First-principles data

spinel CrLiGeO₄ [Imma, #74]
functional: r2SCAN+U
net magnetic moment μ: 0.00 μB per atom

Y3Co2 [Pnnm]
functional: r2SCAN+rVV10
maximum local magnetic moment: 1.38 μ_B
Js: 0.00 T
Fermi-level spin polarization magnitude: 0.0 %
energy of the lowest non-ferromagnetic order relative to the ferromagnetic state: -9 meV per magnetic atom

ZrGeTe [I4/mmm, #139]
functional: r2SCAN+rVV10
mean atomic volume: 21.6 Å^3/atom
measured: ZrGeTe (P4/nmm): volume 21.42 Å³/atom (diffraction)

PtHfGe [Pnma, #62], (1 1 0)-oriented surface
functional: r2SCAN
surface formation energy: 1.84 J/m^2

ZrCaO₃ [R3̄, #148]
functional: HSE06
calculated band-gap energy: 6.54 eV

α-Cu₂BaS₂
functional: HSE06
calculated band-gap energy: 2.07 eV
measured: band gap 2.3 eV (α)

Sr2Ir2I [P-6m2], face: (0 0 1)
functional: a learned potential, on slabs that it relaxed and DFT didn't
weighted surface energy ⟨γ⟩ from the Wulff construction (slabs optimised with an ML potential, not with DFT): 0.75 J/m^2
Wulff area fraction of the main facet family from slabs relaxed with a machine-learning potential but not with DFT: 37 %
Wulff shape flatness (MLIP-relaxed slabs, no DFT relaxation): 2.06
equilibrium morphology elongation (slabs optimised with an ML potential, not with DFT): 1
sphericity of the equilibrium crystal shape from slabs relaxed with a machine-learning potential rather than DFT: 0.87
Wulff area fraction of {001} from slabs relaxed with a machine-learned potential and not with DFT: 37 %

ZnRuCaH₆ [F4̄3m, #216]
functional: PBEsol
calculated minimum direct energy gap: 2.69 eV

niobium-doped WSe₂ containing 30 mol% WS₂, with a dopant concentration of 10^19.2 cm⁻³, grown at 650 °C and anion share 0.7
functional: HSE06 defect energies with mass action
base-10 logarithm of the hole concentration per cm³: 18.26
solute supersaturation Δμ: -0.599 eV

HfZnPN [R-3m]
functional: the learned potential PET-MAD, at its own relaxed structure and not DFT's
MLIP-relaxed volume: 14.81 Å^3/atom
MLIP formation energy (MLIP-relaxed structures): -1.079 eV atom⁻¹
energy relative to competing phases from a machine-learning potential at its own optimized geometries: 61 meV atom⁻¹

Re₂V₂Al₂O₁₅ [R3̄m, #166]
functional: r2SCAN
net magnetic moment μ: 0.00 μB per atom

Li6SnGe2O9 [Cmc21]
functional: r2SCAN
formation enthalpy: -2.05 eV atom⁻¹